{"formula": "half-Heusler HfRhBi", "xc": "evGW0@r2SCAN", "computed min. direct gap [eV]": 0.525}
{"formula": "Rb3BAs2", "sg": "C2/c", "case": "at 1.5 GPa", "xc": "evGW@r2SCAN", "computed E_gap [eV]": 3.14}
{"formula": "ZrO2", "sg": "Pbca", "measured": "ZrO2 (P21/c): volume = 11.73 Å³/atom (298 K, diffraction)", "xc": "PET-OMat-S (machine-learned potential)", "average volume per atom [Å³/atom]": 13.6}
{"formula": "RbK2LaBr6", "sg": "R3", "xc": "WC", "formation energy from the elements [eV atom⁻¹]": -2.10}
{"formula": "Sr2AgCu", "sg": "R3m", "xc": "MACE-MPA-0 (machine-learned potential)", "elastic stiffness c44 [GPa]": 7.84, "ν_H": 0.281, "polycrystalline longitudinal sound velocity [km/s]": 2.812, "v_t (polycrystal) [km/s]": 1.551, "Debye temperature from elastic wave velocities [K]": 156.9}
{"formula": "CdAc2O4", "sg": "I4/mmm", "xc": "r2SCAN", "wavenumber of the lowest-lying optical phonon at the Brillouin zone centre (negative if imaginary) [1/cm]": -120.4}
{"formula": "ordered Au2Sn0.5Si0.5S3", "sg": "Cm", "xc": "optB86b-vdW", "remark": "doubtful: it relaxed to a cell whose proportions differ from the given one's by over 8%", "average volume per atom [Å³/atom]": 23.6}
{"formula": "ZrAuGaSn", "sg": "P-1", "xc": "r2SCAN", "density of states within about 0.4 eV of the Fermi energy [states/eV per atom]": 0.411}